2H-NbS2
functional: SCAN+rVV10
D(E) averaged from about 0.4 eV below to about 0.4 eV above E_F: 0.688 states/eV per atom

rhombohedral Cu2Sb3 (No. 167), (10-10) surface, 8.1 Å thick film
functional: HSE
D(E) averaged from about 0.2 eV below to about 0.2 eV above E_F: 0.331 states/eV per atom

tetragonal Fe3Pd5 (No. 123), (1 1 0) surface, 9.6 Å thick film
functional: HSE
remark: doubtful: it includes the strain energy of another functional's geometry
surface energy: 1.5 J m-2

monoclinic Ti2W2Co3PtSi8 (No. 12)
functional: r²SCAN
formation enthalpy: -0.3 eV/atom

orthorhombic Ti6AuGa5 (No. 71), (0 0 1) surface, 11.8 Å thick film
functional: HSE
computed band gap E_g: 0.0 eV

tetragonal ordered In0.5Ga0.5P (No. 115), silicon dopant on a phosphorus site (Si(P)) (next to 4 In), 1/12 substitution
functional: WC
remark: doubtful: it includes the strain energy of another functional's geometry
substitutional energy: 1.5 eV

hexagonal MoN (No. 194), rhodium dopant on a molybdenum site (Rh(Mo)) (site 1 of 2), 1/16 substitution
functional: GGA-PBEsol
D(E) averaged from about 0.4 eV below to about 0.4 eV above E_F: 0.429 states/eV per atom

cubic LiZrPdAl (No. 216)
functional: GW (G0W0 from r²SCAN)
computed widest DOS gap near the Fermi level E_F: 1.179 eV
computed HOMO-LUMO gap: 1.179 eV

monoclinic Sr2Ag2In (No. 15), (1 0 0) surface, 15.4 Å thick film
functional: r²SCAN+D4
D(E) averaged from about 0.2 eV below to about 0.2 eV above E_F: 0.574 states/eV per atom

chalcopyrite MgSiP2 (I-42d)
functional: r²SCAN+D4
computed widest DOS gap near the Fermi level E_F: 1.584 eV
computed HOMO-LUMO gap: 1.584 eV
experiment: band gap 2.03 eV (chalcopyrite, 298 K, pseudodirect, E perpendicular to c, photoconductivity)

monoclinic AlB5N6 (No. 5)
functional: MACE-MPA-0 (machine-learned potential)
cell volume per atom: 7 Å³ per atom

hexagonal perovskite Ba5Ta4O15
functional: r²SCAN
cell volume per atom: 14 Å³ per atom
experiment: volume 14.29 Å³/atom (298 K, diffraction)